Calculated properties

| formula | symmetry | theory | volume [Å³ per atom] | measured |
|---|---|---|---|---|
| ScBN2 | P3m1, #156 | hybrid DFT (HSE06) | 10.1 | - |
| RhPd4Ni4 | I4/mmm | MACE-MPA-0 (machine-learned potential) | 13.4 | - |
| MgSc2In | C2/m | BEEF-vdW | 22.7 | - |
| MnZrGe2 | P4/nmm, #129 | PET-OMat-S (machine-learned potential) | 16.8 | - |
| Sc3HfCu2 | P4mm | DFT (PBEsol) | 18.7 | - |
| Hg2Ag4SiGeSe4Te4 | C2, #5 | PET-OMAD-S (machine-learned potential) | 28.2 | - |
| PbCaBa | P4/nmm, #129 | DFT (PBEsol) | 38.3 | - |
| Ti3Zr3Ge2Si | P-62m, #189 | DFT (r2SCAN) | 17.9 | - |
| Ag4LiNaK2I8 | P222, #16 | DFT (PBEsol) | 35.3 | - |
| Sc6HfZrO2 | Cm | hybrid DFT (HSE06) | 19.2 | - |
| WCrInScO8 | P3m1, #156 | DFT (r2SCAN) | 17.2 | - |
| Ni2AuIn | Fm-3m | DFT (r2SCAN) | 14.4 | - |
| CaYZn4 | Immm | DFT (PBEsol) | 19.9 | - |
| Cd3HgSeTe3 | Cm | r²SCAN+rVV10 | 33.1 | - |
| RuFeSc10 | P-1, #2 | DFT (PBEsol) | 21.0 | - |
| Sn2Pd3Mg2 | R3m, #160 | DFT (r2SCAN) | 18.4 | - |
| Sr3Na3As2Sb | P-62m, #189 | hybrid DFT (HSE06) | 28.5 | - |
| SnMg4Sb | P4/mmm, #123 | DFT (r2SCAN) | 26.2 | - |
| Sn2PbTeSe2 | I4/mmm, #139 | DFT (r2SCAN) | 30.1 | - |
| Al3Ti6C2N | P6322, #182 | DFT (r2SCAN) | 13.6 | - |
| Mo3W2Nb | Cmmm, #65 | PET-OMAD-S (machine-learned potential) | 15.8 | - |
| SnSrF6 | Immm, #71 | SevenNet-0 (machine-learned potential) | 21.4 | - |
| Ni2SnSe3 | P-3m1, #164 | GAM | 21.3 | - |
| CoFePtNi | P2/m | DFT (r2SCAN) | 12.4 | - |
| Au6Ni2PdAgSr2 | C2, #5 | DFT (r2SCAN) | 19.5 | - |
| SrCo2P4 | I4/mmm | SG4 | 16.1 | - |
| Cr3B4 | Immm, #71 | DFT (r2SCAN) | 7.9 | volume = 8.20 Å³/atom (diffraction) |
| Si3Ge2Sn | I-4m2, #119 | DFT (PBEsol) | 23.0 | - |
| Cu3VZr2 | R-3m, #166 | optB88-vdW | 15.6 | - |
| NiMoTi6 | I4/mmm, #139 | DFT (PBEsol) | 15.3 | - |
| CdSbO2F | P21/m, #11 | r²SCAN+D4 | 15.4 | - |
| Hf2GaC | Cmcm | PET-OMat-S (machine-learned potential) | 16.5 | - |